Simulation summary

TiAu2 [I4/mmm]
functional: MACE-MPA-0 (a learned potential that was trained on PBE), at its own relaxed structure and not DFT's
volume: 17.2 A^3/atom
measured: volume = 16.74 Å³/atom (diffraction)

hcp Sc
functional: vdW-DF-cx
cell length a: 3.282 angstrom
lattice constant c: 5.085 angstrom
measured: a = 3.31, c = 5.25 Å (hcp (A3))

orthorhombic Rh2Si [Pnma]
functional: HSE06
spin moment of rhodium: 0.27 μ_B

LaCu2 [P6/mmm]
functional: PBE
ΔHf: -0.22 eV atom⁻¹

orthorhombic PbBi2S4 [Pnma]
functional: r2SCAN+rVV10, Reuss's bound, as under hydrostatic pressure
K0: 26 GPa
measured: bulk modulus = 43.9 GPa (galenobismutite, single crystal, single-crystal X-ray diffraction)

powellite (CaMoO4)
functional: B3LYP
ΔHf: -2.76 eV atom⁻¹
measured: formation enthalpy = -369.5 kcal/mol (298 K)

hexagonal Zr5Ge3 [P6_3/mcm]
functional: PBEsol
magnetization M: 0.00 μB/atom

cubic SiP2O7 [Pa-3]
functional: SCAN
remark: without LO-TO splitting
highest-frequency Γ mode without LO–TO splitting: 1366 cm⁻¹
measured: highest zone-centre phonon = 1234 cm⁻¹ (cubic, polycrystal, Ag mode, Raman spectroscopy)

daubréelite (FeCr2S4)
functional: r2SCAN0
spin moment of iron: 3.51 μ_B
spin moment of chromium: 2.83 μ_B
measured: ordered moment = 4.2 μB (for Fe, at 4.2 K, by neutron diffraction, on a powder), ordered moment = 2.9 μB (for Cr, 4.2 K, neutron powder diffraction)

orthorhombic KAg11V4O16 [Pbca]
functional: r2SCAN
volume: 14.3 A^3/atom

chalcopyrite CuAlS2, geometry: r2SCAN
functional: r2SCAN0
calculated electronic band gap: 4.07 eV
measured: band gap = 3.5 eV (chalcopyrite, 298 K)

orthorhombic BaTm2ZnO5 [Pnma]
functional: r2SCANh
remark: 4f levels left out
calculated electronic band gap: 4.55 eV

cubic GdAs [Fm-3m]
functional: optB88-vdW
cell length a: 5.885 angstrom
measured: a = 5.864 Å

rhombohedral AsI3 [R-3]
functional: r2SCAN+D3
cell length a: 7.205 angstrom
lattice constant c: 20.769 angstrom
measured: a = 7.187 Å (BiI3 type)

orthorhombic BiSeI [Pnma]
functional: SCAN
ΔHf: -0.35 eV atom⁻¹
measured: formation enthalpy = -102.7 kJ/mol (powder, 298 K, EMF of concentration cells)

Eu2O2(SO4) [C2/c]
functional: r2SCAN
speed of sound for longitudinal waves: 5.33 km s⁻¹
shear wave velocity: 2.72 km s⁻¹
Debye characteristic temperature: 390 K
measured: Debye temperature = 360 K (powder, calorimetric, common value for Y, La, Eu compounds, ±50 K)